Q: What does EAM (force field) give for L12 CuNi₃?
A: The volume is 11 Å³ per atom.

Task: estimate the GGA-PBE result for Pb2BiNbO6 (P4/mmm).
Answer: volume 16 Å³ per atom

Q: What does LDA give for CaYAl8 (Cmmm) (+1.2% uniaxial strain along [010])?
A: The volume is 20 Å³ per atom.

Q: What does PET-OMAD-S (machine-learned potential) give for Ag3Ga4 (I4/mmm)?
A: The volume is 17 Å³ per atom.

Task: estimate the PBE+D3(BJ) result for γ-Ge₃N₄ (Fd3̄m, no. 227).
Answer: volume 10 Å³ per atom

When MnTe (P63/mmc) is measured, the volume is 25.20 Å³/atom (diffraction).
Q: What does GGA-PBE give for MnTe (Fm3̄m, no. 225)?
A: The volume is 24 Å³ per atom.

Q: What does PET-MAD-S 1.6 (machine-learned potential) give for WMoPt₂ (Pm, no. 6) (+1.5% uniaxial strain along [001])?
A: The volume is 15 Å³ per atom.

Q: What does SevenNet-0 (machine-learned potential) give for Ba₂WTeO₈ (I4̄, no. 82)?
A: The volume is 18 Å³ per atom.

Q: What does RPBE give for Ga₂AlAs₃ (P3m1, no. 156)?
A: The volume is 25 Å³ per atom.

Task: estimate the rigid-ion Morse (force field) result for TiSi₂O₆ (C2, no. 5) (+1% biaxial strain in the (100) plane).
Answer: volume 15 Å³ per atom

Task: estimate the GGA-PBE result for TaCrC₂ (P4/mmm, no. 123).
Answer: volume 10 Å³ per atom

Task: estimate the PET-OMAD-S (machine-learned potential) result for LiNiO₆Cl (P312, no. 149).
Answer: volume 10 Å³ per atom